{"formula": "orthorhombic MgNb₂O₄", "sg": "Pnnm", "xc": "r2SCAN+U", "ρ [g/cc]": 5.79}
{"formula": "TmHS", "sg": "P-6m2", "case": "temperature: 300", "xc": "r2SCAN", "largest eigenvalue of κ_lat (r2SCAN, phonon BTE, T = 300 K) [W m⁻¹ K⁻¹]": 25.32, "Tr(κ_L)/3 of the isotopically pure material at 300 K (BTE, r2SCAN functional) [W m⁻¹ K⁻¹]": 24.53, "four-phonon (4ph) share of scattering among the phonons responsible for heat transport at 300 K from the Peierls–Boltzmann equation in r2SCAN [%]": 4.7, "Λ at κ_cum/κ_L = 0.5 (r2SCAN phonon BTE, 300 K) [nm]": 106.4, "κ_lat along the a axis at 300 K from the phonon Boltzmann equation in r2SCAN [W m⁻¹ K⁻¹]": 25.32, "r2SCAN lattice thermal conductivity κ_L in the b direction at 300 K from the phonon Boltzmann equation [W m⁻¹ K⁻¹]": 25.32}
{"formula": "tetragonal Be₄CMg₂O₄", "sg": "I4/mmm", "case": "temperature: 300", "xc": "Boltzmann equation in the hybrid HSE06", "average κ_L at 300 K (HSE06, BTE) [W m⁻¹ K⁻¹]": 28.39, "phonon ⟨Γ/ω⟩ at 300 K (HSE06, BTE) [%]": 1.26, "relative coherence contribution to the lattice thermal conductivity at 300 K (BTE, HSE06) [%]": 2.36}
{"formula": "tetragonal CoSiTa₄", "sg": "P4/mcc", "xc": "r2SCAN", "volume [Å³ per atom]": 15.8}
{"formula": "orthorhombic GeMg₂N₄Si", "sg": "Pmn2₁", "xc": "r2SCAN", "magnetization M [μB per atom]": 0.00}
{"formula": "monoclinic BaIn₄Se₇", "sg": "Pc", "case": "temperature: 300", "xc": "HSE06", "lattice part of the thermal conductivity parallel to c at 300 K (Boltzmann transport theory, HSE06 hybrid DFT) [W m⁻¹ K⁻¹]": 0.33}
{"formula": "rhombohedral ordered GeSe₀.₅S₀.₅", "sg": "R3̄m", "experimental value": "GeSe0.5S0.5 (alloy, Pnma): smallest direct gap 1.38 eV (polarised absorption and photoreflectance)", "xc": "HSE06", "calculated minimum direct band gap [eV]": 0.13, "ρ [g/cc]": 5.09}
{"formula": "triclinic Al₇O₂₃P₅", "sg": "P1", "xc": "r2SCAN", "remark": "without LO-TO splitting", "highest-frequency Γ mode without LO–TO splitting [cm⁻¹]": 1277}